Computed values

Compound, Space group, System, experimental value, Functional, Remark, Result
zirconium telluride (ZrTe₂), P3̄m1, -, "formation enthalpy = -294.1 kJ/mol, or -1.016 eV/atom (powder, 298.15 K, fluorine combustion calorimetry)", vdW-DF3-opt2, -, formation energy per atom -0.89 eV/atom
barium strontium antimonide (BaSrSb₃), Pnna, (100) face, -, r²SCAN+rVV10, -, surface energy per unit area 0.52 J/m^2
sodium lead oxide (Na₄PbO₄), P1̄, -, -, r2SCAN, -, B_0 50 GPa
lithium cadmium gallium telluride (LiCd₂GaTe₄), I4̄, (105) face, -, r²SCAN+rVV10, perhaps lowered by a distortion, surface energy per unit area 0.49 J/m^2
intermetallic FeCo₄Ga, C2/m, P interstitial defect, -, r2SCAN, -, change in cell volume induced by one extra phosphorus atom 17.6 Å³; M_tot(host cell + one P atom) − M_tot(host cell) -1.93 μB
intermetallic Fe₄Ir, I4/m, -, -, r2SCAN, -, largest local moment 2.94 μB; saturation magnetisation μ_0M_s 2.25 T; abs((N_↑ − N_↓)/(N_↑ + N_↓)) at E_F 18 %; energy by which FM order is favored over the best competing order 115 meV per magnetic atom
CoAsS, P2₁3, -, "CoAsS (cobaltite, Pca21): band gap = 0.75 eV (298 K)", r²SCAN+rVV10, -, theoretical band gap 1.14 eV
Nd₂TeS₂, P3̄m1, -, -, HSE06+D3, -, formation energy per atom -2.19 eV/atom
ordered CdTe₀.₇₅Se₀.₂₅, P4̄3m, -, -, derived from a search for surface states (r²SCAN+rVV10), -, surface band gap as a percentage of the bulk gap at the semi-local level 99 %
(110) intermetallic ZrNiIr surface, Imma, no spin, -, r2SCAN, -, surface energy per unit area 2.25 J/m^2
TaGa, P4/mmm, "(101) surface, slab: large", -, r2SCAN, -, O adsorption energy (r2SCAN) -1.57 eV
RbCr3O8, C2/m, -, -, r²SCAN+rVV10, -, B_0 35 GPa
vanadium ruthenium silicide (VRu₄Si₃), P4/mmm, -, -, r2SCAN, -, crystal density 8.91 g/cc; ΔE vs. competing phases 11 meV atom⁻¹; cohesive energy 6.12 eV/atom; total density of states (TDOS) at E_F 0.17 per eV per atom
Bi4Te3Se3, R3m, -, -, HSE06, -, theoretical band gap 0.48 eV
intermetallic TaMo, Cmmm, -, -, r²SCAN+rVV10, -, formation energy per atom -0.11 eV/atom
Sc₁₆InGe₇Se₃₂, P4̄3m, -, -, r2SCAN, -, magnetization M 0.00 μ_B/atom
Mg4Cd11BeTe16, I-42m, (001) surface, -, r2SCAN, -, surface energy per unit area 0.64 J/m^2
calcium hafnium sulfide (CaHfS₃), Pnma, "neutral vacant S site, S-rich", -, r2SCAN, -, E_f 4.44 eV
Ba₃(AsO₄)₂, R3̄m, -, -, r²SCAN+rVV10, -, position of the hole polaron level relative to the valence band edge 2.69 eV; hole self-trapping energy 0.961 eV
scandium tantalum carbide (ScTaC), Pmmn, -, -, r2SCAN, -, average volume per atom 15.4 A^3/atom
CaTiGeO₅, C2/c, Ge-site P, -, the study of a defect in HSE06 (with r²SCAN's lattice and size correction), -, donor level below the CBM (HSE06) 0.50 eV; HSE06 energy separation between the deepest defect level and the nearest band edge 0.50 eV
terbium scandium sulfide (TbScS₃), Pnma, -, -, "derived from HSE06, and from the study of doping limits (r²SCAN, against HSE06's band edges)", -, energy difference between the n-type and p-type doping limits 2.80 eV
(001) intermetallic Mn₂CoGa surface, Imm2, -, -, r2SCAN, -, O adsorption energy (r2SCAN) -1.39 eV; C adsorption energy (r2SCAN) 1.46 eV; difference in adsorption energies (C minus O) at the r²SCAN level 2.849 eV
(021) intermetallic Y₃Cu₅ surface, Cmcm, -, -, r2SCAN, -, surface energy per unit area 1.29 J/m^2
FeIn24As7Te24, Cm, -, -, r²SCAN+rVV10, -, magnetization M 0.02 μ_B/atom
Ba3Nb2O2(PO4)4, P-1, -, -, r2SCAN, -, B_0 54 GPa
B20 OsSi, -, -, density = 13.704 g/cm³ (X-ray), r²SCAN+rVV10, -, crystal density 13.55 g/cc; ΔE vs. competing phases -3 meV atom⁻¹; cohesive energy 7.02 eV/atom
barium copper tin sulfide (BaCu₂SnS₄), P3₁21, -, "BaCu2SnS4 (trigonal, P31): density = 4.582 g/cm³ (calculated from X-ray cell)", r²SCAN+rVV10, -, crystal density 4.66 g/cc; ΔE vs. competing phases -10 meV atom⁻¹; cohesive energy 4.24 eV/atom
Sr2AgZn7, P-4m2, -, -, r2SCAN, -, theoretical band gap 0.00 eV
intermetallic SrPtGa, Pnma, H interstitial defect, -, r2SCAN, in a cell of 24 atoms, binding energy E_b of one inserted H atom 0.23 eV; change in cell volume induced by one extra hydrogen atom 9.7 Å³
tungsten nitride (W₂N₃), Cm, (011) face, -, r²SCAN+rVV10, -, surface energy per unit area 2.74 J/m^2
lanthanum cobalt silicide (La₃Co₄Si₄), I4̄3m, -, -, PBEsol, -, shear elastic modulus 62 GPa; Young's modulus of elasticity 160 GPa